DFT results

* SnSTe (Pmna): hybrid DFT (HSE06) calculated band gap 0.00 eV
* CoPt₃ (P4/nmm): DFT-LDA magnetic moment 0.50 μB per atom; vs measured: Co0.25Pt0.75 (Pm-3m): saturation moment per atom = 0.61 μB
* CaYFe2O5 (P4/mmm): hybrid DFT (HSE06) elastic constant C13 71.68 GPa, elastic constant C33 186.4 GPa, elastic constant C44 37.44 GPa, largest spin moment on one atom 3.924 μB, Poisson's ratio (Hill average) 0.318, longitudinal speed of sound in a polycrystal 6.898 km/s
* IrAgCu2Ga4 (P3m1): mBEEF (remark: doubtful: it includes the strain energy of another functional's geometry) formation energy -0.20 eV per atom
* In₅BP₆ (C2/m), at a pressure of 5 GPa: PET-OMAD-S (machine-learned potential) volume 18.0 Å³ per atom
* C₄H₇I₂NTe₂ (Cc), +3.6% axial strain in the [001] direction: DFT-LDA calculated smallest direct gap 1.789 eV
* Co₃PtGe₄ (C2/m): HSE12s density of states within about 0.2 eV of the Fermi level 0.225 states/eV per atom
* CuNi₂AuIn₂ (Cmmm), lattice fixed to that of PdNi₂AuIn₂: OFR2 density of states within about 0.2 eV of the Fermi level 0.597 states/eV per atom
* RbPH (P1): DFT (r2SCAN) electron effective mass 0.53 electron masses
* cesium vanadium trichloride (P6₃/mmc): N12 (remark: doubtful: the run may have ended in a false, metastable or unconverged electronic or spin state) volume 26.8 Å³ per atom; vs measured: volume = 27.28 Å³/atom (diffraction)
* ZrNi₂Si (P6₃/mmc): DFT (PBEsol) formation energy -0.80 eV per atom
* C₂H₈Cl₂N₄S₂Zn (P-1): HSE06+D3 density 1.870 g/cm³, mean distance to the nearest neighbour 1.317 Å, lattice constant a 6.804 Å, lattice constant b 7.178 Å, lattice constant c 11.95 Å, mean distance from the S site to its first shell of neighbours 1.719 Å
* Ni2PtAl3 (Cmmm): DFT (PBEsol) volume 12.7 Å³ per atom
* In₆WO₁₂ (R-3), biaxial ε_∥ = -1.5%, (11-20) plane: PET-MAD-S 1.6 (machine-learned potential) volume 12.1 Å³ per atom; vs measured: unstrained In6WO12 (R-3): volume = 12.19 Å³/atom (diffraction)
* Ca₂Au₂Ga₃Al (Cm): rVV10 density of states within about 0.2 eV of the Fermi level 0.312 states/eV per atom
* PdCoNi₄ (Pmmm): DFT-LDA magnetic moment 0.76 μB per atom
* Mg₅BeNiSe₈ (Immm): DFT (PBEsol) formation energy -0.86 eV per atom
* LaYbH₂O₄ (Pm), biaxial ε_∥ = -0.8%, (100) plane: DFT (r2SCAN) (remark: 4f levels left out) median energy of the optical transitions 10.31 eV, energy relative to the unstrained cell 1.004 meV/atom, mean in-plane stress, positive in tension -1.466 GPa
* KLaSn₂O₆ (P4/mmm): SCAN formation energy -2.41 eV per atom
* CrPS₂ (C2/m): hybrid DFT (HSE06) density of states within about 0.4 eV of the Fermi level 0.193 states/eV per atom, largest spin moment on one atom 2.877 μB
* Ge6O (P-31m): hybrid DFT (HSE06) calculated band gap 0.00 eV
* germanium(IV) sulfide (P4₂/nmc): rVV10 electron effective mass 0.19 electron masses
* Ti₃TaCo₄Ga₄ (Pmm2): DFT (PBEsol) volume 13.4 Å³ per atom
* Rb₂I₃BrF₂ (Cmcm), Amm2 configuration, 50% heteroatomic pairs: DFT (PBEsol) hole mass (harmonic mean over directions) 1.209 m_e, highest zone-centre vibration of the computed cell 307.3 cm⁻¹, energy relative to the I4mm order -3.300 meV/atom